| formula | space group | measured | functional | result |
|---|---|---|---|---|
| VWN | No. 129 | - | DFT (r2SCAN) | N NQCC (absolute value) 0.083 MHz; maximum nitrogen nuclear quadrupole resonance (NQR) frequency 0.062 MHz |
| C16H14O6 | No. 32 | - | r2SCAN+rVV10 | mean atomic volume 8.8 Å^3/atom |
| Cd3Al2Si3O12 | No. 230 | volume = 10.16 Å³/atom (diffraction) | DFT (r2SCAN) | mean atomic volume 10.3 Å^3/atom |
| HfTiMn | No. 38 | - | DFT (r2SCAN) | Hf 5d projected DOS at the Fermi level (states/eV per Hf atom) 0.84; Ti 3d projected DOS at the Fermi level (states/eV per Ti atom) 1.03; Mn 3d projected DOS at the Fermi level (states/eV per Mn atom) 0.69 |
| K2SiO2(NH2)2 | P21/c | - | r2SCAN with spin–orbit coupling | valence-band spin splitting 0.00 meV; valence-band spin-splitting constant 0.00 eV Å; conduction-band spin splitting Δc 0.00 meV; conduction-band spin-splitting coefficient α 0.00 eV Å |
| LiTl2CuSe2 | Ibam | - | r2SCAN+rVV10 | mean atomic volume 22.9 Å^3/atom |
| YCu6Si2 | No. 123 | - | DFT (r2SCAN) | volume-normalized absorption cross section of a small nanosphere in water (400–700 nm) 21 μm²/μm³; volume-normalized absorption cross section of a small nanosphere in water (700–1350 nm) 5.3 μm²/μm³ |
| Cu6ZnGa2 | No. 12 | - | DFT (r2SCAN) | CIELAB lightness 86; a* coordinate in CIELAB color space 1; CIELAB b* (+ yellow, − blue) 9; colour coordinate C* (CIELAB) 9 |